Computed values

WPt5 (P-62m) by LDA -> D(E) averaged from about 0.2 eV below to about 0.2 eV above EF 1.055 states/eV per atom
TaPt₅ (Cmmm) by r²SCAN -> softest optical mode frequency at q = 0 (negative if unstable) 91.59 1/cm
Lu₄O (Pm-3m) by PBEsol -> mass density 11.30 g/cm^3, average distance from each atom to its closest neighbor 2.556 angstrom, cell parameter a 4.721 angstrom, mean first-shell distance at the Lu site 3.012 angstrom
ordered Sc₂In₀.₅Al₀.₅ (P-6m2) by PET-OMat-S (machine-learned potential) -> formation energy -0.36 eV per atom
ordered Mo₀.₅W₀.₅SeTe (P3m1) by PBEsol -> computed bandgap 0.71 eV
TiPtSSe3 (Pm) by LDA (remark: doubtful: it includes the strain energy of another functional's geometry) -> formation energy -0.79 eV per atom
LaAuZnGa₂ (I-4m2) by PBEsol -> B0 94 GPa
B19 TiPd (Pmma) by PBEsol -> mass density 8.485 g/cm^3, average distance from each atom to its closest neighbor 2.705 angstrom, cell parameter a 4.525 angstrom, b 2.759 angstrom, c-axis lattice parameter 4.837 angstrom, average of the 12 shortest interatomic distances from the Ti site 2.787 angstrom [experimental value: a = 4.55 Å (powder, X-ray diffraction, on the paper's own axes)]
ZnYAl₄ (P-3m1), on the lattice of MgYAl4 by r²SCAN -> D(E) averaged from about 0.4 eV below to about 0.4 eV above EF 0.437 states/eV per atom
AgBiOSe (P4/nmm), -3% biaxial strain in the (110) plane by HSE06 -> computed smallest direct gap 1.316 eV, ΔE vs. the undeformed cell 17.50 meV per atom, average in-plane stress (σxx + σyy)/2 (tensile > 0) -5.179 GPa
K₂PdF₃Cl (Amm2) by HISS (remark: doubtful) -> harmonic average of the effective mass of holes over crystal directions 2.591 m₀
LaGdLu₂Co₄Si₄ (Imm2) by r²SCAN -> volume per atom 17.8 Å3/atom